Simulation summary

Task: estimate the SevenNet-0 (machine-learned potential) result for Zr2BiAuO6 (P4/mmm) (6 GPa).
Answer: atomic volume 13.7 A^3/atom

Task: estimate the PBE+U result for OsVCa2O6 (P2_1/c).
Answer: net magnetic moment μ 0.10 μ_B/atom

Task: estimate the GGA-PBE result for Cu2Cd3P10 (R3m) (+1% uniaxial strain along [1-100], other dimensions held).
Answer: ΔE vs. the undeformed cell 0.878 meV atom⁻¹ and uniaxial stress σ (positive in tension) 1.398 GPa

Q: What does HSE06@PBE give for Al2GaSb3 (P3m1)?
A: The calculated electronic band gap is 1.13 eV.

Q: What does revTPSS give for InAg4Mg3 (R-3m) ((0001) plane strained biaxially by +1%)?
A: The DOS within ~0.2 eV of EF is 0.254 states/eV per atom.

Q: What does r²SCAN give for SnSi7 (P3m1)?
A: The DOS within ~0.2 eV of EF is 0.065 states/eV per atom.

Q: What does PBE+D3(BJ) give for In2SeS (R3m)?
A: The lowest Γ-point phonon frequency excluding acoustic modes (imaginary reported as negative) is 41.52 cm^-1.

Task: estimate the GGA-PBE result for NiAs-type PtSb (P63/mmc) (-1% biaxial strain in the (11-20) plane).
Answer: lattice constant a 4.208 Å, lattice parameter c 5.482 Å, volumetric mass density 12.39 g/cm³, mean nearest-neighbour (NN) spacing 2.767 Å, distance from antimony to the closest atom in its first coordination shell 2.792 Å and longest Sb–X distance (X = first-shell neighbor) 2.805 Å
When unstrained PtSb (P63/mmc) is measured, a = 4.126, c = 5.481 Å (diffraction).

Task: estimate the r²SCAN result for cubic perovskite RbMgF3 (Pm-3m) (remark: doubtful).
Answer: hole effective mass (harmonic mean over directions) 2.572 m_0

Q: What does GGA-PBE give for Ni3Cr3Ta6C2 (Imm2)?
A: The E_form is -0.33 eV/atom.

Task: estimate the MACE-MPA-0 (machine-learned potential) result for VTiO4 (Cmmm).
Answer: atomic volume 10.6 A^3/atom

Task: estimate the MACE-MPA-0 (machine-learned potential) result for V2GdLaO8 (I-4m2).
Answer: arithmetic mean of the Voigt and Reuss shear moduli 38.56 GPa, E_Hill 104.0 GPa, C11 189.6 GPa, C12 39.01 GPa, C13 81.28 GPa and C33 283.0 GPa

Task: estimate the PBE+U result for Cr3NiCdO8 (R-3m).
Answer: net magnetic moment μ 0.61 μ_B/atom

Q: What does GGA-PBEsol give for Cd4SeTe3 (R3m) ((10-10) plane strained biaxially by +1%) (remark: doubtful: the gap is so narrow that the bands may be inverted)?
A: The hole effective mass (harmonic mean over directions) is 0.093 m_0.

Q: What does PBE+U give for MnCs2I6O18 (R-3)?
A: The net magnetic moment μ is 0.11 μ_B/atom.

Task: estimate the PBE+D3(BJ) result for ReWS4 (P-6m2).
Answer: lattice constant a 3.153 Å, lattice parameter c 11.98 Å, volumetric mass density 8.020 g/cm³ and mean nearest-neighbour (NN) spacing 2.402 Å

Task: estimate the GGA-PBE result for VTaBe2P2 (P-6m2).
Answer: net magnetic moment μ 0.20 μ_B/atom

Q: What does WC give for wurtzite ZnS ((0001) biaxial strain, ε∥ = -2.4%, ε⊥ = 0)?
A: The ΔE vs. the undeformed cell is 12.60 meV atom⁻¹ and the mean in-plane stress σ∥ (positive = tensile) is -4.483 GPa.

Task: estimate the SevenNet-0 (machine-learned potential) result for CdZnO2 (P3m1).
Answer: θD from the mean sound velocity 283.8 K

Q: What does r²SCAN+SOC give for PbHfBa2O6 (P4/mmm) (+1.2% uniaxial strain parallel to [001])?
A: The ΔE vs. the undeformed cell is 1.580 meV atom⁻¹ and the uniaxial stress σ (positive in tension) is 2.736 GPa.

Task: estimate the rev-vdW-DF2 result for GeBr4 (P-43m) ((001) plane strained biaxially by +1.5%).
Answer: atomic volume 35.9 A^3/atom
Measurements on unstrained GeBr4 (P21/c) find a volume of 34.68 Å³/atom (93 K, diffraction).

Q: What does vdW-DF-C09 give for Sr2HfRuO6 (C2/m)?
A: The calculated electronic band gap is 0.00 eV.

Task: estimate the revPBE result for wurtzite AlSb (P63mc).
Answer: calculated minimum direct energy gap 0.967 eV
In experiments on AlSb (zincblende, F-43m), the smallest direct gap is 2.3 eV (295 K, critical point E0, electroreflectance).

Task: estimate the HSE result for Y4Sc3InN8 (P2/m) (+2% uniaxial strain along [001]).
Answer: calculated electronic band gap 1.37 eV